Simulation summary

[OFR2] Sc4GeS3 [I4/mmm]: computed band gap = 0.0 eV
[vdW-DF3-opt1] YGe3 [Cmcm], (100) surface plane, 10.0 Å thick film: computed band gap = 0.0 eV
[DFT-PBEsol] Fe2Co5Ni2Si [P4/mmm], (110) surface plane, 6.9 Å thick film: computed band gap = 0.0 eV
[HISS] MgZnTe2 [Pna21], (010) surface, 17.7 Å film: computed band gap = 3.4 eV
[hybrid DFT (HSE06)] Sc3PdGa2 [P4/mmm], (101) surface, 6.3 Å film: computed band gap = 0.0 eV
[DFT-PBEsol] LaCo2Ga5 [Immm], (100) surface plane, 9.9 Å thick film: computed band gap = 0.0 eV
[hybrid DFT (HSE06)] CaAgF3 [R3c]: computed band gap = 4.4 eV
[hybrid DFT (HSE06)] Sc3Pd2Zn [P4/mmm], (110) surface, 4.7 Å film: computed band gap = 0.0 eV
[GW (G₀W₀@PBE)] antifluorite lithium oxide, (110) surface plane, 8.1 Å thick film (remark: doubtful): computed band gap = 5.9 eV [experiment: bulk Li2O (Fm-3m): optical gap 6.6 eV (optical absorption)]
[hybrid DFT (HSE06)] Y4InSe2S [I4/mmm]: computed band gap = 0.0 eV
[HISS] lead sesquioxide [P2_1/c], (001) surface plane, 14.4 Å thick film: computed band gap = 2.3 eV
[rVV10] Co3NiO8 [R-3m], sheet, 1 layer: computed band gap = 0.0 eV
[DFT-PBEsol] La2Cr2CSi2 [I4/mmm], (100) surface plane, 9.9 Å thick film: computed band gap = 0.0 eV
[r2SCAN+rVV10] NiTaO4 [I4_1md] (remark: doubtful: the result may owe much to the strain of another method's geometry): computed band gap = 1.1 eV
[HISS] Nb8Ge [Fmmm], (110) surface plane, 8.3 Å thick film: computed band gap = 0.0 eV
[HSE03] Y2HfP3 [I4/mmm], (001) surface plane, 16.3 Å thick film: computed band gap = 0.0 eV
[ωB97X] Li2HfTiRh2Pb2 [P-4m2]: computed band gap = 5.3 eV
[HISS] SrNiAl2 [Cmcm], (001) surface, 10.7 Å film: computed band gap = 0.0 eV
[hybrid DFT (HSE06)] Ti5Ru6Al [Immm], (001) surface plane, 12.9 Å thick film: computed band gap = 0.0 eV
[hybrid DFT (HSE06)] ZrGe2O6, (10-11)-oriented slab, thickness ≈ 12 Å, indices referred to the ordered cell: computed band gap = 5.0 eV
[vdW-DF3-opt2] Ca2W2N5 [C2/m]: computed band gap = 0.0 eV
[revM06] Ba2Mg2SiGe [Pmc2_1]: computed band gap = 1.4 eV
[hybrid DFT (HSE06)] Zr8Au [I4/mmm], (100) surface plane, 4.8 Å thick film: computed band gap = 0.0 eV
[PBEsol+D3] InGa2Te3 [Cm], 2D form, 2 layers thick: computed band gap = 1.2 eV